formula, space group, method, volume [Å³ per atom], experiment
β-Si3N4, "P63/m, #176", PBE0, 10.3, "volume 10.40 Å³/atom (295 K, diffraction)"
cinnabar HgTe, -, PBEsol+D3(BJ), 28.0, HgTe (F-43m): volume 33.85 Å³/atom (diffraction)